tetragonal CuNiTi (I4mm, No. 107) / DFT (LDA) / DOS within ~0.2 eV of EF: 0.481 states/eV per atom / ⟨vF⟩: 3.529 10⁵ m/s
Co (Fm-3m) / DFT-PBE / bulk modulus K: 205 GPa [experiment: bulk modulus = 187 GPa (fcc)]
cubic PbTiO3 (Pm-3m) / SevenNet-l3i5 (machine-learned potential) / G_Hill: 86.59 GPa / Hill-averaged Young's modulus: 221.9 GPa / elastic tensor component C11: 281.6 GPa / elastic tensor component C12: 113.4 GPa / elastic tensor component C44: 88.30 GPa / νH: 0.282 [experiment: C11 = 234 GPa (cubic paraelectric, 783 K), C44 = 62 GPa (cubic paraelectric, 783 K); PbTiO3 (P4mm): Young's modulus = 81 GPa (298 K); PbTiO3 (tetragonal perovskite, P4mm): Poisson's ratio = 0.2]
tetragonal Pt2Ru3 (I4/mmm, No. 139) / DFT (LDA) / DOS within ~0.2 eV of EF: 1.142 states/eV per atom
rhombohedral GeSi (R3m, No. 160), biaxial ε∥ = +1%, (0001) plane / DFT-PBE / mean atomic volume: 22 Å^3/atom
RbYOTe (Pmm2) / DFT-PBE / mean atomic volume: 34 Å^3/atom
Pd (Fm-3m) / optB86b-vdW / elastic tensor component C44: 69.15 GPa [experiment: C44 = 71.73 GPa (cubic, single crystal, 300 K)]
hexagonal C3Nb2Ta (P-6m2, No. 187) / PET-MAD-S 1.6 (machine-learned potential) / bulk modulus K: 243 GPa
monoclinic Ge6Si5Sn (C2, No. 5), biaxial ε∥ = +1%, (010) plane / GFN1-xTB (tight binding) (remark: without LO-TO splitting) / highest optical phonon frequency at Γ: 337 1/cm
YAlB2N4 (P3m1) / DFT-PBEsol / CBM effective mass: 1.59 m0
trigonal Hf2S3Se5Zr2 (P3m1, No. 156), biaxial ε∥ = +1%, (0001) plane / DFT (LDA) / calculated band gap: 0.2 eV
orthorhombic Hf3Ni2Si3 (Cmcm, No. 63) / DFT-r2SCAN / DOS within ~0.4 eV of EF: 0.442 states/eV per atom
orthorhombic CuF4In (Cmmm, No. 65), +1.8% shear deformation between [010] and [100] / PBE+U (remark: doubtful) / DOS within ~0.2 eV of EF: 0.203 states/eV per atom / spin polarization near the Fermi level: -76.64 %
tetragonal MnN (I-4m2, No. 119), +1.5% biaxial strain parallel to (001), zero out-of-plane strain / DFT-PBE (remark: doubtful) / strain energy per atom: 4.512 meV per atom
tetragonal AlFe2Ga (P4/mmm, No. 123) / DFT-PBE / lowest zone-center optical phonon frequency (negative if imaginary): 203.8 1/cm
cubic ClCsO4, uniaxial [110] strain of +1% / DFT-PBE / lowest zone-center optical phonon frequency (negative if imaginary): 12.29 1/cm / ⟨ε∞⟩: 2.086 / static refractive index n(0) averaged over directions: 1.444 [experiment: unstrained ClCsO4 (Pnma): refractive index = 1.479 (at 589 nm)]
rhombohedral Ag (R-3m, No. 166) / GFN1-xTB (tight binding) / mean atomic volume: 19 Å^3/atom [experiment: Ag (Fm-3m): volume = 17.05 Å³/atom (293 K, diffraction)]
orthorhombic MnO4Se (Cmcm, No. 63) / DFT-HSE06 (remark: not the ground state) / net spin moment: 0.8 Bohr magnetons per atom
tetragonal NbO6TaZn (P42nm, No. 102) / DFT-PBEsol / mean atomic volume: 11 Å^3/atom
trigonal Al3As2Sb (P3m1, No. 156), +4.5% shear deformation between [11-20] and [1-100] / DFT-r2SCAN / strain energy per atom: 6.833 meV per atom / shearing stress (τ): 1.946 GPa
monoclinic Cl4MoZr (P2/m, No. 10), using the VMoCl4 cell parameters / rev-vdW-DF2 / DOS within ~0.2 eV of EF: 0.314 states/eV per atom
CdInAlO4 (R3m) / DFT-PBEsol / density: 6.148 g/cm3 / mean distance to the closest neighbouring atom: 1.997 Å / a: 3.321 Å / c: 27.00 Å / average distance from the Cd site to its 4 nearest neighbors: 2.155 Å
scheelite-type LuO4V / PBE+U / calculated band gap: 2.9 eV [experiment: LuO4V (I41/amd): band gap = 3.87 eV (luminescence excitation spectra)]
trigonal GeSiSn (P3m1, No. 156) / DFT-PBE / DOS within ~0.2 eV of EF: 0.042 states/eV per atom